First-principles data

Within MGGAC, TiCaSeO6 [P-31c] is found to have a harmonic average of the effective mass of holes over crystal directions of 4.325 m₀.

MnTeS2 [R-3m] (+2% equibiaxial strain in (0001)) was studied in CHGNet 0.3.0 (machine-learned potential), where its strain energy per atom equals 2.707 meV/atom and its mean in-plane normal stress in the tension-positive convention equals 0.964 GPa.

Within r2SCAN+D3(BJ), PtZrS4 [P-1] is found to have an electron band mass of 1.02 m₀.

GaCoLuO4 [Cm] was studied in Hartree-Fock, where its magnetization M equals 0.0 μ_B/atom.

Within GGA-PBEsol, Al5P2AsSb2 [I-4m2] is found to have an E_form of -0.3 eV per atom.

Ti4CoAg3 [P4/mmm] was studied in GGA-PBEsol (remark: doubtful: it relaxed to a cell whose proportions differ from the given one's by over 8%; without LO-TO splitting), where its highest-frequency Γ mode without LO–TO splitting equals 257 cm-1.

Within GGA-PBEsol, InBiTe2 [C2/c] is found to have an average volume per atom of 33 Å^3/atom.

RhCu7 [Fm-3m] was studied in PET-OMat-S (machine-learned potential), where its Voigt–Reuss–Hill shear modulus equals 52.94 GPa, its isotropic Young's modulus in the Voigt–Reuss–Hill (VRH) scheme equals 142.6 GPa, its single-crystal elastic constant C11 equals 189.3 GPa, its single-crystal elastic constant C12 equals 137.5 GPa, its single-crystal elastic constant C44 equals 85.09 GPa and its ν (Hill average) equals 0.346.

Ti5Pt3 [P-4m2] was studied in PET-MAD-S 1.6 (machine-learned potential), where its lowest optical phonon frequency at Γ (imaginary shown as negative) equals 81.87 cm-1.

HfCo2P2 [P-3m1] was studied in GGA-PBEsol, where its average volume per atom equals 13 Å^3/atom.

Within r2SCAN+rVV10, CoGe2F6 [P-1] (constrained to the CrGe2F6 lattice) is found to have a highest spin moment of any atom of 2.770 μB.

AlAg2Ti [Fm-3m] was studied in SevenNet-0 (machine-learned potential), where its E_form equals -0.1 eV per atom.

Within GGA-PBEsol, VLaSrO4 [I4mm] is found to have a magnetization M of 0.3 μ_B/atom.

Ru2Co3Ni [Pm] was studied in r²SCAN, where its average volume per atom equals 12 Å^3/atom.

C34H24Se2 [C2/c] was studied in r2SCAN+D3(BJ), where its E_form equals 0.0 eV per atom.

Within PET-MAD-S 1.6+D3(BJ) (machine-learned potential), InCdCsCl6 [P312] is found to have a single-crystal elastic constant C44 of 8.23 GPa, a ν (Hill average) of 0.340, a longitudinal sound speed in the polycrystalline material of 2.949 km s⁻¹, a transverse sound velocity v_t of the polycrystalline aggregate of 1.454 km s⁻¹ and a Debye characteristic temperature from elastic data of 151.6 K.

Within TM, V2CrMn3 [R-3m] (remark: doubtful: it includes the strain energy of another functional's geometry) is found to have an E_form of 0.0 eV per atom.

Ga2CdO4 spinel (pressure: 4 GPa) was studied in MN12-SX, where its computed minimum vertical band gap equals 3.685 eV and its harmonic average of the effective mass of holes over crystal directions equals 1.428 m₀. Experiment gives Ga2CdO4 (Fd-3m) at ambient pressure a band gap of 3.5 eV (powder, diffuse reflectance).

Pb5S2I6 [C2/m] was studied in SCAN, where its electron band mass equals 0.45 m₀.

Within r²SCAN, Ag2BaSiO3Se [Cmm2] (+1% equibiaxial strain in (100)) (remark: doubtful) is found to have a harmonic average of the effective mass of holes over crystal directions of 1.279 m₀.

CdPt2Sc [P4/mmm] was studied in GGA-PBEsol, where its lowest optical phonon frequency at Γ (imaginary shown as negative) equals 100.1 cm-1.

Ba2HgSbBi [Cmc21] was studied in HSE06, where its computed bandgap energy equals 0.3 eV.

ordered FeAl1.5Ga0.5 [C2] was studied in PET-OMat-S (machine-learned potential) (remark: without LO-TO splitting), where its highest-frequency Γ mode without LO–TO splitting equals 462 cm-1.

Within rev-vdW-DF2, AlBNP [C2/m] (at 15 GPa) is found to have an average volume per atom of 11 Å^3/atom.